Calculated properties

AuS2Y [C2/m, monoclinic] / DFT (PBEsol) / density ρ 5.592 g/cm3 / ⟨dNN⟩ 2.379 Å
AsF8MgO2V [Cm, monoclinic] / r2SCAN+D3(BJ) / density ρ 3.083 g/cm3 / ⟨dNN⟩ 1.740 Å / unit cell dimension a 8.390 Å / b lattice parameter 6.259 Å / lattice parameter c 7.727 Å / ∠(a, c) of the conventional cell 117.5 °
CuSi3Sr [I4mm, tetragonal] / DFT (r2SCAN) / density ρ 4.363 g/cm3 / ⟨dNN⟩ 2.587 Å / unit cell dimension a 4.265 Å / lattice parameter c 9.853 Å / Si-site bond distance averaged over the first neighbor shell 2.479 Å
Au [Fm-3m, cubic], +3% strain applied along the [001] axis / DFT (r2SCAN) / density ρ 18.61 g/cm3 / ⟨dNN⟩ 2.877 Å / minimum first-shell coordination distance d_min of Au 2.877 Å / maximum distance from Au to its first-shell neighbors 2.941 Å / mean transverse strain ε_trans -1.320 % [expt.: unstrained Au (fcc, Fm-3m): density 19.32 g/cm³ (273 K)]
CdMg2Se4Te2Zn3 [P1, triclinic] / DFT (PBEsol) / density ρ 4.860 g/cm3 / ⟨dNN⟩ 2.510 Å / unit cell dimension a 7.273 Å / b lattice parameter 7.282 Å / lattice parameter c 7.308 Å / average distance from Zn to its 4 nearest neighbors 2.525 Å
AuMgZnZr [F-43m, cubic] / DFT (r2SCAN) / density ρ 8.667 g/cm3 / ⟨dNN⟩ 2.865 Å / unit cell dimension a 6.616 Å / average distance from the Zn site to its 8 nearest neighbors 2.865 Å
KRb2Cu3As2 [R-3m] / hybrid DFT (HSE06) / density ρ 4.153 g/cm3 / ⟨dNN⟩ 2.815 Å / unit cell dimension a 6.068 Å / lattice parameter c 20.71 Å / average distance from As to its 3 nearest neighbors 2.351 Å
TlBiS2 [R3m] / hybrid DFT (HSE06) / density ρ 7.152 g/cm3 / ⟨dNN⟩ 2.886 Å / unit cell dimension a 4.080 Å / lattice parameter c 23.07 Å / S-site bond distance averaged over the first neighbor shell 2.918 Å
Ir4CuAl3 [P4/mmm] / DFT (r2SCAN) / density ρ 14.29 g/cm3 / ⟨dNN⟩ 2.556 Å / unit cell dimension a 2.987 Å / lattice parameter c 11.90 Å / average distance from the Ir site to its 8 nearest neighbors 2.584 Å
BeHgS4Zn2 [I-42m, tetragonal] / DFT (r2SCAN) / density ρ 5.015 g/cm3 / ⟨dNN⟩ 2.228 Å / unit cell dimension a 5.438 Å / lattice parameter c 10.49 Å / average distance from the Be site to its 4 nearest neighbors 2.119 Å
Ba3CoN2O [P4/mmm] / DFT (r2SCAN) / density ρ 5.609 g/cm3 / ⟨dNN⟩ 2.311 Å / unit cell dimension a 4.062 Å / lattice parameter c 9.241 Å / average distance from the Co site to its 2 nearest neighbors 1.769 Å
ZrTaN2 [P-3m1] / DFT (PBEsol) / density ρ 10.95 g/cm3 / ⟨dNN⟩ 2.235 Å / unit cell dimension a 3.000 Å / lattice parameter c 5.844 Å
EuScZn4 [Pmmm, orthorhombic] / DFT (PBEsol) / density ρ 6.916 g/cm3 / ⟨dNN⟩ 2.662 Å / unit cell dimension a 3.193 Å / b lattice parameter 4.419 Å / lattice parameter c 7.800 Å / average distance from the Eu site to its 14 nearest neighbors 3.106 Å
BeHgTe3Zn [P3m1, trigonal] / DFT (r2SCAN) / density ρ 6.332 g/cm3 / ⟨dNN⟩ 2.584 Å / unit cell dimension a 4.316 Å / lattice parameter c 10.69 Å / average distance from the Hg site to its 4 nearest neighbors 2.781 Å
Br4Cl2CsNaTe [C2, monoclinic] / hybrid DFT (HSE06) / density ρ 3.057 g/cm3 / ⟨dNN⟩ 2.755 Å / unit cell dimension a 7.233 Å / b lattice parameter 12.91 Å / lattice parameter c 7.850 Å / ∠(a, c) of the conventional cell 92.78 °
Cd2GaZr [I4/mmm, tetragonal] / DFT (r2SCAN) / density ρ 7.885 g/cm3 / ⟨dNN⟩ 2.865 Å / unit cell dimension a 4.052 Å / lattice parameter c 9.894 Å / average distance from the Cd site to its 12 nearest neighbors 3.087 Å
COV2 [I4_1/amd, tetragonal] / DFT (r2SCAN) / density ρ 5.897 g/cm3 / ⟨dNN⟩ 1.980 Å / unit cell dimension a 4.119 Å / lattice parameter c 8.623 Å / average distance from the V site to its 6 nearest neighbors 2.098 Å
GeHfO8Pb2 [Imm2, orthorhombic] / DFT (r2SCAN) / density ρ 8.854 g/cm3 / ⟨dNN⟩ 1.991 Å / unit cell dimension a 6.772 Å / b lattice parameter 6.786 Å / lattice parameter c 6.477 Å / average distance from the Pb site to its 6 nearest neighbors 2.161 Å
NiCuGa [Amm2] / DFT (r2SCAN) / density ρ 7.607 g/cm3 / ⟨dNN⟩ 2.403 Å / unit cell dimension a 4.047 Å / b lattice parameter 5.012 Å / lattice parameter c 8.264 Å / average distance from the Cu site to its 10 nearest neighbors 2.583 Å
AgAlCu [P-6m2, hexagonal] / DFT (r2SCAN) / density ρ 7.532 g/cm3 / ⟨dNN⟩ 2.567 Å / unit cell dimension a 4.276 Å / lattice parameter c 2.762 Å / average distance from the Al site to its 3 nearest neighbors 2.469 Å
ZrSe [P63/mmc] / DFT (PBEsol) / density ρ 7.334 g/cm3 / ⟨dNN⟩ 2.724 Å / unit cell dimension a 3.474 Å / lattice parameter c 7.375 Å / d_min(Zr–any atom) 2.724 Å
AsPPdRb2 [P2_1/m, monoclinic] / DFT (r2SCAN) / density ρ 4.254 g/cm3 / ⟨dNN⟩ 2.775 Å / unit cell dimension a 6.687 Å / b lattice parameter 6.118 Å / lattice parameter c 7.980 Å / ∠(a, c) of the conventional cell 113.6 °
AuCa3Ru2 [P4/mmm, tetragonal] / DFT (PBEsol) / density ρ 6.874 g/cm3 / ⟨dNN⟩ 2.885 Å / unit cell dimension a 3.590 Å / lattice parameter c 9.736 Å / average distance from the Ru site to its 8 nearest neighbors 2.919 Å
CGaMo2 MAX phase / DFT (r2SCAN) / density ρ 8.582 g/cm3 / ⟨dNN⟩ 2.273 Å / unit cell dimension a 3.058 Å / lattice parameter c 13.08 Å / d_min(Mo–any atom) 2.114 Å [expt.: density 8.79 g/cm³ (theoretical density from lattice parameters), a = 3.01, c = 13.18 Å (powder)]
CsF6GaRb2 [P-1, triclinic] / DFT (PBEsol) / density ρ 4.209 g/cm3 / ⟨dNN⟩ 2.176 Å / unit cell dimension a 6.235 Å / b lattice parameter 6.370 Å / lattice parameter c 6.579 Å / average distance from Rb to its 6 nearest neighbors 2.862 Å
AlCd3Pt4 [I4/mmm, tetragonal] / DFT (r2SCAN) / density ρ 14.52 g/cm3 / ⟨dNN⟩ 2.765 Å / unit cell dimension a 4.172 Å / lattice parameter c 15.04 Å / average distance from the Al site to its 12 nearest neighbors 2.802 Å
CaNb2O6 [C2/m, monoclinic] / DFT (r2SCAN) / density ρ 4.311 g/cm3 / ⟨dNN⟩ 1.914 Å / unit cell dimension a 9.989 Å / b lattice parameter 3.816 Å / lattice parameter c 7.228 Å / ∠(a, c) of the conventional cell 115.9 ° [expt.: CaNb2O6 (orthorhombic, Pbcn): density 4.78 g/cm³ (single crystal, X-ray density, X-ray diffraction)]
CO3Rb [R-3c, rhombohedral] / DFT (r2SCAN) / density ρ 2.396 g/cm3 / ⟨dNN⟩ 1.595 Å / unit cell dimension a 5.751 Å / average distance from the Rb site to its 6 nearest neighbors 2.905 Å
ordered ZnS0.25Se0.75 [Cm, monoclinic] / DFT (r2SCAN) / density ρ 5.020 g/cm3 / ⟨dNN⟩ 2.396 Å / unit cell dimension a 14.67 Å / b lattice parameter 3.952 Å / lattice parameter c 6.841 Å / ∠(a, c) of the conventional cell 117.8 °
Ba2AuAl7 [P-4m2] / DFT (r2SCAN) / density ρ 4.703 g/cm3 / ⟨dNN⟩ 2.851 Å / unit cell dimension a 4.531 Å / lattice parameter c 11.36 Å / average distance from the Ba site to its 16 nearest neighbors 3.560 Å
AuBrCsRb [F-43m, cubic] / hybrid DFT (HSE06) / density ρ 5.174 g/cm3 / ⟨dNN⟩ 3.723 Å / unit cell dimension a 8.599 Å / average distance from the Br site to its 8 nearest neighbors 3.723 Å
CGeSn8 [R3m, rhombohedral] / DFT (r2SCAN) / density ρ 5.693 g/cm3 / ⟨dNN⟩ 2.602 Å / unit cell dimension a 4.380 Å / lattice parameter c 54.48 Å / Sn-site bond distance averaged over the first neighbor shell 2.730 Å